DFT results

With PBE, we obtain for Ni₃Nb in No. 221 a density of states within about 0.2 eV of the Fermi energy of 1.649 states/eV per atom, a mean Fermi velocity ⟨vF⟩ of 1.537 10⁵ m/s, a spin polarization around the Fermi energy of 36.51 %, a GH of 32.74 GPa, a Young's modulus E in the Hill approximation of 93.17 GPa and a second-order elastic constant C11 of 252.7 GPa.
With LDA, we obtain for AlMo₃ in No. 71 (+4.5% shear, axes [010] and [001]) a density of states within about 0.2 eV of the Fermi energy of 0.726 states/eV per atom, a mean Fermi velocity ⟨vF⟩ of 3.871 10⁵ m/s, a strain energy of 7.367 meV atom⁻¹ and a shear stress of 3.497 GPa.
With r2SCAN+rVV10, we obtain for NbTaO₄ in No. 65 a density of states within about 0.2 eV of the Fermi energy of 0.476 states/eV per atom.
With PBE+D3(BJ), we obtain for MgAgZn2 in Fm-3m a density of states within about 0.2 eV of the Fermi energy of 0.238 states/eV per atom and a mean Fermi velocity ⟨vF⟩ of 13.07 10⁵ m/s.
Calculations on HfTaVC₃ in No. 156 (lattice parameters set to VTaNbC₃ values) with r2SCAN yield a density of states within about 0.2 eV of the Fermi energy of 0.251 states/eV per atom.
With LDA, we obtain for CoSc₃C₄ in No. 71 a density of states within about 0.2 eV of the Fermi energy of 0.397 states/eV per atom.
With r2SCAN, we obtain for NbRuBa₂O₆ in No. 123 (ε_[110] = +1%, uniaxial) a density of states within about 0.2 eV of the Fermi energy of 0.201 states/eV per atom, a spin polarization around the Fermi energy of -72.84 %, a maximum site-projected spin moment of 0.878 μB, a strain energy of 0.936 meV atom⁻¹ and a σ (uniaxial, tension positive) of 2.479 GPa.
With r2SCAN, we obtain for Ti in Im-3m a density of states within about 0.2 eV of the Fermi energy of 2.221 states/eV per atom, a mean Fermi velocity ⟨vF⟩ of 3.029 10⁵ m/s and a ΔE vs. HCP of 137.0 meV atom⁻¹.
Calculations on Pb₂CuZr in No. 129 with LDA yield a density of states within about 0.2 eV of the Fermi energy of 0.499 states/eV per atom.
With PBE, we obtain for fcc Ni a density of states within about 0.2 eV of the Fermi energy of 1.706 states/eV per atom, a mean Fermi velocity ⟨vF⟩ of 2.814 10⁵ m/s, a spin polarization around the Fermi energy of -79.73 %, a GH of 96.75 GPa, a Young's modulus E in the Hill approximation of 250.1 GPa and a second-order elastic constant C11 of 281.0 GPa. Experiment gives it a shear modulus of 80 GPa, a Young's modulus of 210 GPa (fcc) and a C11 of 261.4 GPa (single crystal, 4 K, 10 MHz pulse-echo).
Calculations on sc As with revPBE+SOC yield a density of states within about 0.2 eV of the Fermi energy of 0.448 states/eV per atom and a mean Fermi velocity ⟨vF⟩ of 15.69 10⁵ m/s.
With PBEsol, we obtain for rock-salt TiN in Fm-3m a density of states within about 0.2 eV of the Fermi energy of 0.401 states/eV per atom, a mean Fermi velocity ⟨vF⟩ of 7.355 10⁵ m/s, a GH of 201.4 GPa, a Young's modulus E in the Hill approximation of 494.3 GPa, a second-order elastic constant C12 of 131.2 GPa and a second-order elastic constant C44 of 171.5 GPa. Measurements on it find a shear modulus of 192 GPa (cubic), a Young's modulus of 450 GPa (298 K), a C12 of 165 GPa (cubic) and a C44 of 170 GPa (cubic).
With PBE+D3(BJ), we obtain for IrNiCl₆ in No. 5 (-4.5% uniaxial deformation along [100], cell otherwise fixed) a density of states within about 0.2 eV of the Fermi energy of 0.620 states/eV per atom, a spin polarization around the Fermi energy of 83.39 %, a maximum site-projected spin moment of 1.104 μB, a strain energy of 11.36 meV atom⁻¹ and a σ (uniaxial, tension positive) of -3.594 GPa.
Calculations on Mo in No. 229 (pressure: 10 GPa) with PBE+rVV10L yield a density of states within about 0.2 eV of the Fermi energy of 0.616 states/eV per atom and a mean Fermi velocity ⟨vF⟩ of 8.148 10⁵ m/s.
With LDA, we obtain for rock salt NdSe a density of states within about 0.2 eV of the Fermi energy of 2.525 states/eV per atom, a mean Fermi velocity ⟨vF⟩ of 0.884 10⁵ m/s, a spin polarization around the Fermi energy of 92.02 % and a maximum site-projected spin moment of 3.835 μB. When it is measured, the ordered moment is 1.57 μB (cubic, for Nd, 4.2 K).
Calculations on TiFePd3Ni3 in P-4m2 with PBEsol yield a density of states within about 0.2 eV of the Fermi energy of 0.505 states/eV per atom, a spin polarization around the Fermi energy of -50.25 % and a maximum site-projected spin moment of 3.138 μB.
Calculations on ReSSe in R3m with PBE+D3(BJ) yield a density of states within about 0.2 eV of the Fermi energy of 0.693 states/eV per atom and a mean Fermi velocity ⟨vF⟩ of 3.501 10⁵ m/s.
With r2SCAN, we obtain for CoFe₇ in No. 229 ((001) in-plane biaxial strain of -2%) a density of states within about 0.2 eV of the Fermi energy of 0.610 states/eV per atom, a spin polarization around the Fermi energy of -59.70 %, a maximum site-projected spin moment of 2.720 μB, a strain energy of 5.808 meV atom⁻¹ and an average in-plane stress (tensile positive) of -4.181 GPa.
With PBEsol, we obtain for α-Fe a density of states within about 0.2 eV of the Fermi energy of 0.967 states/eV per atom, a mean Fermi velocity ⟨vF⟩ of 3.990 10⁵ m/s, a spin polarization around the Fermi energy of 47.16 %, a maximum site-projected spin moment of 2.201 μB, a GH of 101.9 GPa and a Young's modulus E in the Hill approximation of 265.8 GPa. As measured, it has an ordered moment of 2.18 μB (for Fe, net of 3d and 4s parts, neutron diffraction), a shear modulus of 81.4 GPa (polycrystal, 293 K, soft) and a Young's modulus of 210 GPa (welded).
Calculations on NbPtSe4 in P2/m (at 4 GPa) with PBE+D3(BJ) yield a density of states within about 0.2 eV of the Fermi energy of 0.647 states/eV per atom.
With PBE+D3(BJ), we obtain for TiSSe in No. 12 a density of states within about 0.2 eV of the Fermi energy of 0.218 states/eV per atom, a GH of 31.12 GPa and a Young's modulus E in the Hill approximation of 75.17 GPa.
With r2SCAN, we obtain for Ni₃Pt₃CoFe in No. 115 a density of states within about 0.2 eV of the Fermi energy of 0.705 states/eV per atom, a spin polarization around the Fermi energy of -62.31 % and a maximum site-projected spin moment of 3.299 μB.
With r2SCAN, we obtain for cubic perovskite BaNbO3 in Pm-3m a density of states within about 0.2 eV of the Fermi energy of 0.251 states/eV per atom.
With WC, we obtain for Fe₄ZrLaSi₄ in No. 12 a density of states within about 0.2 eV of the Fermi energy of 0.784 states/eV per atom.
Calculations on B2 MnPt with revPBE (remark: not the ground state) yield a density of states within about 0.2 eV of the Fermi energy of 0.529 states/eV per atom, a mean Fermi velocity ⟨vF⟩ of 6.358 10⁵ m/s, a spin polarization around the Fermi energy of -38.84 % and a maximum site-projected spin moment of 4.041 μB. Measurements on MnPt (P4/mmm) find an ordered moment of 4.3 μB (for Mn, neutron diffraction).
Calculations on AuLi in No. 10 with SCAN yield a density of states within about 0.2 eV of the Fermi energy of 0.258 states/eV per atom.
Calculations on B2 AlNi with PBE yield a density of states within about 0.2 eV of the Fermi energy of 0.431 states/eV per atom, a mean Fermi velocity ⟨vF⟩ of 6.809 10⁵ m/s, a GH of 69.57 GPa, a Young's modulus E in the Hill approximation of 182.0 GPa, a second-order elastic constant C11 of 199.4 GPa and a second-order elastic constant C12 of 136.8 GPa. In experiments on AlNi (Pm-3m), the shear modulus is 71.5 GPa (polycrystal, 295 K), the Young's modulus is 188 GPa, the C11 is 212 GPa (B2, single crystal, 298 K) and the C12 is 135.4 GPa (single crystal).
With PBE, we obtain for GaInSb₂ in No. 123 a density of states within about 0.2 eV of the Fermi energy of 0.505 states/eV per atom and a mean Fermi velocity ⟨vF⟩ of 9.283 10⁵ m/s.
Calculations on half-Heusler MgPtSb in F-43m with PBE yield a density of states within about 0.2 eV of the Fermi energy of 0.428 states/eV per atom, a mean Fermi velocity ⟨vF⟩ of 7.731 10⁵ m/s, a polarization-averaged intraband plasma energy of 5.931 eV and a (ρλ)_avg over directions of 11.99 10⁻¹⁶ Ω m².
With vdW-DF-C09, we obtain for zinc blende BiGa a density of states within about 0.2 eV of the Fermi energy of 0.102 states/eV per atom.
Calculations on TiPdPt2Si3Ge in Pm (-0.75% uniaxial strain along [001]) with PBEsol yield a density of states within about 0.2 eV of the Fermi energy of 0.521 states/eV per atom, a strain energy of 0.381 meV atom⁻¹ and a σ (uniaxial, tension positive) of -0.999 GPa.
Calculations on Pt₂Si in No. 139 (pressure: 10 GPa) with PBE yield a density of states within about 0.2 eV of the Fermi energy of 0.252 states/eV per atom, a mean Fermi velocity ⟨vF⟩ of 10.29 10⁵ m/s, a polarization-averaged intraband plasma energy of 7.241 eV, an unscreened plasma energy in the basal plane of 6.059 eV, a free-carrier plasma energy in the c direction of 9.160 eV and a (ρλ)_avg over directions of 10.77 10⁻¹⁶ Ω m².